Calculated properties

1. Ta2CS2 (tantalum carbosulfide), ultrathin sheet: PBE lattice constant a 3.287 Å, mean distance to the closest neighbouring atom 2.342 Å, z_max − z_min of the atomic positions 5.620 Å
2. orthorhombic EuCoGe2 in Immm, No. 71: PBE+U lattice constant a 4.338 Å, length of lattice vector b 8.829 Å, lattice parameter c 16.28 Å
3. trigonal Ga5AlN6 in P31m, No. 157, uniaxial [11-20] strain of -1%: PBE lattice constant a 5.546 Å, lattice parameter c 5.219 Å, density 5.527 g/cm^3, mean distance to the closest neighbouring atom 1.934 Å, distance from aluminum to the closest atom in its first coordination shell 1.897 Å, maximum distance from Al to its first-shell neighbors 1.907 Å
4. hexagonal LaFe3Si2 in P6/mmm, No. 191, (0001) biaxial strain, ε = +2.4%: PBE lattice constant a 5.431 Å, density 6.508 g/cm^3, mean distance to the closest neighbouring atom 2.519 Å, distance from lanthanum to the closest atom in its first coordination shell 3.136 Å, maximum distance from La to its first-shell neighbors 3.264 Å
5. monoclinic La2TaSbO8 in Cm, No. 8: PBEsol lattice constant a 14.64 Å, length of lattice vector b 3.959 Å, lattice parameter c 5.594 Å, density 7.258 g/cm^3, mean distance to the closest neighbouring atom 2.027 Å, β (conventional cell) 90.29 deg
6. orthorhombic ZrWC in Ima2, No. 46: PBEsol lattice constant a 5.151 Å, length of lattice vector b 5.532 Å, lattice parameter c 5.499 Å, density 12.17 g/cm^3, mean distance to the closest neighbouring atom 2.392 Å
7. HfMoNi in Imma, -1% biaxial strain in the (001) plane: PBEsol lattice constant a 4.889 Å, length of lattice vector b 4.983 Å, lattice parameter c 7.567 Å, density 12.00 g/cm^3, mean distance to the closest neighbouring atom 2.609 Å, distance from molybdenum to the closest atom in its first coordination shell 2.444 Å
8. 4H-silicon carbide, uniaxial [11-20] strain of +2%: PBEsol lattice constant a 3.089 Å, lattice parameter c 10.08 Å, density 3.161 g/cm^3, mean distance to the closest neighbouring atom 1.890 Å, distance from silicon to the closest atom in its first coordination shell 1.889 Å, maximum distance from Si to its first-shell neighbors 1.905 Å [measured: unstrained SiC (4-layer polytype, P63mc): density = 3.2 g/cm³ (ceramic, sintered, mixed 4H/6H, powder with 1.69 wt% O); unstrained SiC (4H, P63mc): a = 3.079, c = 10.073 Å]
9. GeI2 (germanium diiodide), ultrathin sheet: PBEsol lattice constant a 4.194 Å, mean distance to the closest neighbouring atom 2.977 Å, z_max − z_min of the atomic positions 3.464 Å
10. monoclinic Cd5MnSe2Te4 in Cm, No. 8: PBE lattice constant a 7.851 Å, length of lattice vector b 13.64 Å, lattice parameter c 7.431 Å, density 5.362 g/cm^3, mean distance to the closest neighbouring atom 2.696 Å, β (conventional cell) 90.10 deg
11. Hf4NiBi2 in I4/mcm: PBE lattice constant a 11.16 Å, lattice parameter c 5.081 Å
12. hexagonal GdAgPb in P63/mmc, No. 194: PBE lattice constant a 4.929 Å, lattice parameter c 7.286 Å, density 10.23 g/cm^3, mean distance to the closest neighbouring atom 3.023 Å
13. rhombohedral Mg2TiGeO6 in R3, No. 146, uniaxial [0001] strain of -0.5%: LDA lattice constant a 4.978 Å, lattice parameter c 13.54 Å, density 4.544 g/cm^3, mean distance to the closest neighbouring atom 1.888 Å, distance from magnesium to the closest atom in its first coordination shell 2.013 Å, maximum distance from Mg to its first-shell neighbors 2.142 Å
14. LaAu in Cmcm: r2SCAN lattice constant a 3.988 Å, length of lattice vector b 11.54 Å, lattice parameter c 4.819 Å, density 10.06 g/cm^3, mean distance to the closest neighbouring atom 3.158 Å, distance from lanthanum to the closest atom in its first coordination shell 3.175 Å [measured: a = 3.95, b = 11.2, c = 4.78 Å (on the paper's own axes)]
15. tetragonal KMnP in P4/nmm, No. 129, (001) biaxial strain, ε = +1.5%: PBE (remark: not the ground state) lattice constant a 3.851 Å, lattice parameter c 10.57 Å, density 2.649 g/cm^3, mean distance to the closest neighbouring atom 2.626 Å, distance from manganese to the closest atom in its first coordination shell 2.286 Å, maximum distance from Mn to its first-shell neighbors 2.286 Å [measured: unstrained KMnP (P4/nmm): a = 4.235 Å (powder, 12 K, neutron diffraction)]
16. orthorhombic MoCrO4 in Cmm2, No. 35, uniaxial [100] strain of +1%: PBE lattice constant a 6.614 Å, length of lattice vector b 6.750 Å, lattice parameter c 2.851 Å, density 5.530 g/cm^3, mean distance to the closest neighbouring atom 1.952 Å, distance from oxygen to the closest atom in its first coordination shell 1.942 Å